crystal & symmetry & case & functional & remark & highest zone-center phonon [cm-1] & experimental value \\
\hline
WO$_{2}$ & Fm$\bar{3}$m & -1% (001) biaxial strain & hybrid DFT (HSE06) & without LO-TO splitting & 580 & - \\
6H-PbI2 & P3m1 & - & DFT (LDA) & without LO-TO splitting & 131 & PbI2 (P-3m1): highest zone-centre phonon = 93.97 cm⁻¹ (film, Raman spectroscopy) \\
YZnP & P-6m2 & - & SevenNet-0 (machine-learned potential) & without LO-TO splitting & 311 & - \\
As$_{2}$S$_{2}$Se & R$\bar{3}$m & - & rev-vdW-DF2 & without LO-TO splitting & 319 & - \\
zinc-blende HgSe & F-43m & -2% biaxial strain in the (110) plane & PET-OMat-S (machine-learned potential) & without LO-TO splitting & 123 & unstrained HgSe (F-43m): highest zone-centre phonon = 132 cm⁻¹ (far-infrared reflectivity) \\
Rb$_{6}$OPo$_{2}$ & P$\bar{3}$m1 & - & DFT (r2SCAN) & without LO-TO splitting & 254 & - \\
Cu$_{4}$AgLi$_{5}$ & Cmmm & under uniaxial strain of -2.25% in the [100] direction & MACE-MPA-0 (machine-learned potential) & without LO-TO splitting & 412 & - \\
NbKO$_{3}$ & R$\bar{3}$ & - & DFT (r2SCAN) & without LO-TO splitting & 787 & NbKO3 (orthorhombic perovskite, Amm2): highest zone-centre phonon = 602 cm⁻¹ (ceramic, 300 K, Raman scattering) \\
Ti$_{3}$TaSb$_{2}$P$_{2}$ & P3m1 & - & DFT (r2SCAN) & without LO-TO splitting & 415 & - \\
Ti$_{2}$Zr$_{3}$NbN$_{6}$ & P$\bar{3}$m1 & - & PET-OMat-S (machine-learned potential) & without LO-TO splitting & 536 & - \\
RuAu$_{2}$Br$_{6}$ & R$\bar{3}$ & - & rVV10 & doubtful; without LO-TO splitting & 215 & - \\
SnCdCuAgSe$_{4}$ & I$\bar{4}$ & - & DFT (r2SCAN) & without LO-TO splitting & 224 & - \\
Mg6S2Te3Se & P1 & - & DFT (PBEsol) & without LO-TO splitting & 326 & - \\
FeN$_{4}$ & P$\bar{1}$ & -3% (001) biaxial strain & PET-OMat-S (machine-learned potential) & without LO-TO splitting & 1222 & - \\
Sn$_{3}$Ge$_{8}$Si & P3m1 & - & DFT (LDA) & without LO-TO splitting & 373 & - \\
VKOBr$_{3}$Cl & P1 & +0.75% (001) biaxial strain & DFT (r2SCAN) & without LO-TO splitting & 1018 & - \\